First-principles data

- monoclinic Ta₃WMo (space group C2/m), (010) surface, 9.1 Å film: r2SCAN work function 4.77 eV
- tetragonal TiCo₂Cu (space group P4/mmm), neutral point defect Vac(Co), 32-atom cell: r2SCAN (remark: doubtful) density of states within about 0.4 eV of the Fermi energy 0.501 states/eV per atom, spin polarization near the Fermi level -56.87 %, total magnetization of the cell 5.921 μ_B, maximum atom-resolved spin moment 1.310 μ_B
- rhombohedral YScRu₃Ni (space group R3m): r2SCAN volume per atom 16.3 Å³/atom
- Pd12CuIn3 (space group P4/mmm), Ag substituting for Pd (site 1 of 5), 1 in 24: r2SCAN+SOC density of states within about 0.4 eV of the Fermi energy 0.693 states/eV per atom
- NiCu2Zn3 (space group P-3m1): HSE12s density of states within about 0.4 eV of the Fermi energy 0.250 states/eV per atom
- tetragonal La₂Zr₂O₅Te₂ (space group I4/mmm), neutral point defect Vac(O) (4-fold site), 33-atom cell: r2SCAN calculated largest energy gap near the Fermi level 0.794 eV, calculated E_LUMO − E_HOMO 0.794 eV
- CsNa5Bi2 (space group P3m1), (11-20) surface, 10.9 Å film: mTASK ionization energy 2.61 eV
- monoclinic ordered Mg₀.₄Cd₀.₆Te (space group Cm), vanadium atom occupying a cadmium lattice site (site 1 of 2), 1 in 9: HSE06 calculated largest energy gap near the Fermi level 1.677 eV, calculated E_LUMO − E_HOMO 1.677 eV, total magnetization of the cell 3 μ_B, maximum atom-resolved spin moment 2.733 μ_B; vs lab value: Mg0.4Cd0.6Te (alloy, F-43m): band gap = 2.35 eV (film, 5 K)
- Ag5ZnIn (space group P4/mmm): BEEF-vdW density of states within about 0.4 eV of the Fermi energy 0.336 states/eV per atom
- rhombohedral NiHgF₆ (space group R3̄), neutral point defect Vac(Hg), 32-atom cell: r2SCAN total magnetization of the cell 2 μ_B, maximum atom-resolved spin moment 0.204 μ_B
- RuIn₃, (100)-oriented film, about 7 Å thick, with Pb for the outermost In: HSE06 calculated electronic band gap 0.00 eV
- PtPd2Te6 (space group R-3), (10-10) surface, 8.1 Å film: PBEsol surface formation energy 0.80 J/m2
- orthorhombic Zr₂VGe₆ (space group C222): PET-OMat-S (machine-learned potential) volume per atom 17.2 Å³/atom
- monoclinic ordered Ta₁.₅Nb₁.₅S₄ (space group Pm): PBEsol heat of formation -1.20 eV atom⁻¹
- LaNi₃Zn₂, (110)-oriented film, about 12 Å thick (on the ordered crystal's own axes), with Co for the outermost Ni: HSE12 density of states within about 0.2 eV of the Fermi energy 0.306 states/eV per atom, spin polarization near the Fermi level -7.45 %, maximum atom-resolved spin moment 1.891 μ_B
- NbAsO5 (space group P4/n), (100) surface, 13.2 Å film: PBEsol surface formation energy 1.02 J/m2
- orthorhombic Ag₂AsS₃ (space group Imm2), (010) surface, 22.8 Å film: r2SCAN+D3(BJ)-ATM (remark: doubtful: it includes the strain energy of another functional's geometry) surface formation energy 0.38 J/m2
- CoNi2Cu5 (space group R3m), (11-20) surface, 5.0 Å film: r2SCAN density of states within about 0.2 eV of the Fermi energy 0.590 states/eV per atom, spin polarization near the Fermi level -32.11 %, maximum atom-resolved spin moment 2.098 μ_B
- monoclinic NaTi₅Se₈ (space group C2/m), neutral point defect Vac(Se) (site 4 of 4), 28-atom cell, from the pure elements: r2SCAN E_form 3.04 eV
- orthorhombic CoNi₅Si₆ (space group Pmm2), neutral point defect Ni(Co), 48-atom cell: r2SCAN+rVV10 density of states within about 0.4 eV of the Fermi energy 0.239 states/eV per atom
- Sc2RuNi (space group Fm-3m), (110) surface, 6.7 Å film: r2SCAN+rVV10 surface formation energy 2.11 J/m2
- B2 YIn (space group Pm-3m), neutral Y-on-In antisite, 32-atom cell: r2SCAN+SOC density of states within about 0.4 eV of the Fermi energy 0.706 states/eV per atom
- VSnPtS6 (space group Cm): PBEsol (remark: doubtful: it includes the strain energy of another functional's geometry) heat of formation -0.53 eV atom⁻¹
- Mo2NiAl5 (space group P4/mmm): PBEsol density of states within about 0.4 eV of the Fermi energy 0.669 states/eV per atom